Computed values

At the MACE-MPA-0 (machine-learned potential) level, Al3Ba2Cd4Mg (P-4m2, No. 115) shows a bulk modulus B of 33 GPa.
At the MACE-MPA-0 (machine-learned potential) level, Cd2CuInS4 (Cm, No. 8) shows an E_form of -0.54 eV atom⁻¹.
At the r2SCAN level, Co4NiRh3 (P4mm, No. 99) shows an average DOS within approximately ±0.2 eV of the Fermi level of 1.083 states/eV per atom, a spin polarization near E_F of -33.94 % and a maximum atom-resolved spin moment of 2.001 μ_B.
At the HSE06 level, ScCo2TaO6 (R3) (remark: doubtful: the cells may be in different spin or electronic states, so their differences needn't come from the stated change) shows a directionally averaged hole effective mass (harmonic mean) of 5.548 mₑ and a maximum atom-resolved spin moment of 2.033 μ_B.
According to PET-OMat-S (machine-learned potential), AuCo2Sn2 (Pmma, No. 51) has an average volume per atom of 16.8 Å^3/atom.
According to N12, CoFe3Ta2 (P63/mmc, No. 194) has a magnetic moment of 0.40 μ_B/atom.
According to LDA, tin selenide (SnSe) (P-6m2, No. 187) has an E_form of -0.31 eV atom⁻¹. Measurements on SnSe (Pnma) find a formation enthalpy of -86.4 kJ/mol.
According to PBEsol, Cu2GaS4V (I-4, No. 82) (remark: doubtful: the gap is so narrow that the bands may be inverted) has an electron effective mass m* of 1.38 mₑ.
At the PBEsol level, 15R-zinc sulfide shows an average volume per atom of 19.2 Å^3/atom. Measurements on it find a volume of 19.85 Å³/atom (15-layer polytype, diffraction).
At the WC level, CoGa5U (P4/mmm, No. 123) ((001) biaxial strain, ε = +1%) shows an average DOS within approximately ±0.2 eV of the Fermi level of 0.643 states/eV per atom.
At the MACE-MPA-0 (machine-learned potential) level, Au2Co7Y3 (R-3m, No. 166) (remark: without LO-TO splitting) shows a highest optical phonon frequency at Γ of 201 cm-1.
At the WC level, tetragonal scheelite bismuth vanadate shows a computed band gap E_g of 2.18 eV.
At the r2SCAN level, vanadyl phosphate (VPO5) (P42/mbc, No. 135) shows an ε_s of 10.7.
At the r2SCAN level, Mn2Ta4VW (P4/mmm, No. 123) shows an a-axis lattice constant of 3.111 angstrom, a lattice constant c of 12.62 angstrom, a ρ_calc of 14.52 g/cm³, an avg. NN distance r_NN of 2.688 angstrom, a shortest bond length from Mn to its first coordination sphere of 2.668 angstrom and a d_max from Mn to its first coordination shell of 2.671 angstrom.
At the r2SCAN level, Sr2WInO6 (Fm-3m) shows a computed band gap E_g of 0.00 eV.
According to PBEsol+SOC, AgAuNiPd3 (P-6m2, No. 187) has a magnetic moment of 0.18 μ_B/atom.
At the LDA level, Ge5Pb6Sn3 (Cm, No. 8) shows an average DOS within approximately ±0.4 eV of the Fermi level of 0.183 states/eV per atom.
According to PBEsol, AuCuK2Se2 (C2/m, No. 12) (same cell size and shape as Rb2AuCuSe2) has an avg. NN distance r_NN of 2.689 angstrom and a ⟨d⟩ from the K site to its 9 NNs of 3.590 angstrom.
According to HSE06+BSE, AsF5Fr2O (I4mm, No. 107) (pressure: 4.5 GPa) has a binding energy of the first direct exciton of 2.259 eV, an E_opt (first bright exciton) of 3.109 eV and a RI at 589 nm (incl. excitons) of 1.647.
According to PBEsol, Cd2CuF8Sr (Cmmm, No. 65) has a maximum atom-resolved spin moment of 0.726 μ_B.
According to rigid-ion Morse (force field), GeO6Si2 (C222, No. 21) (under biaxial strain of +1.6% in the (001) plane, other dimensions fixed) has an energy relative to the unstrained structure of 6.254 meV atom⁻¹ and an average in-plane stress (σ_xx + σ_yy)/2 (tensile > 0) of 4.099 GPa.
According to r2SCAN, GeMg2O6Si (Cc, No. 9) (-1.2% strain applied along the [001] axis) has an energy relative to the unstrained structure of 1.172 meV atom⁻¹ and a longitudinal stress in uniaxial tension (+) or compression (−) of -2.651 GPa.
According to GFN1-xTB (tight binding), OTi6 (P-31m, No. 162) has an average volume per atom of 15.8 Å^3/atom. As measured, it has a volume of 15.43 Å³/atom (diffraction).
At the r2SCAN level, HfNi7 (P-6m2, No. 187) (under +2.4% shear between [1-100] and [0001]) shows a magnetic moment of 0.28 μ_B/atom.
At the PBEsol level, USiS (P4/nmm) (+0.8% biaxial strain in the (001) plane) shows a magnetic moment of 0.56 μ_B/atom.
At the evGW0@r²SCAN level, Be4Zn2Se5Te (P3m1) shows a computed minimum direct energy gap of 3.446 eV.
According to r²SCAN+D3(BJ), AsS2Sb2 (C2/m, No. 12) ((100) biaxial strain, ε = +3%) has an energy relative to the unstrained structure of 10.43 meV atom⁻¹ and an average in-plane stress (σ_xx + σ_yy)/2 (tensile > 0) of 2.222 GPa.
At the r2SCAN level, Pd6SbTe2 (I4mm, No. 107) (pressure: 7.5 GPa) shows an a-axis lattice constant of 4.021 angstrom, a lattice constant c of 20.07 angstrom, a ρ_calc of 10.39 g/cm³, an avg. NN distance r_NN of 2.664 angstrom, a shortest bond length from Pd to its first coordination sphere of 2.530 angstrom and a d_max from Pd to its first coordination shell of 2.848 angstrom.
At the SevenNet-l3i5 (machine-learned potential) level, Ga2O7Ti2 (C2/m, No. 12) (remark: without LO-TO splitting) shows a highest optical phonon frequency at Γ of 872 cm-1.
At the PBEsol level, CuIn4Pd5 (P4/mmm, No. 123) shows an E_form of -0.47 eV atom⁻¹.
According to SevenNet-0 (machine-learned potential), Co4Si5 (I4/mmm) has an E_form of -0.23 eV atom⁻¹.
According to r2SCAN, Ni3PdSc4 (R-3m, No. 166) (under biaxial strain of -3% in the (0001) plane, other dimensions fixed) has an avg. NN distance r_NN of 2.673 angstrom, a shortest bond length from Ni to its first coordination sphere of 2.665 angstrom and a d_max from Ni to its first coordination shell of 3.128 angstrom.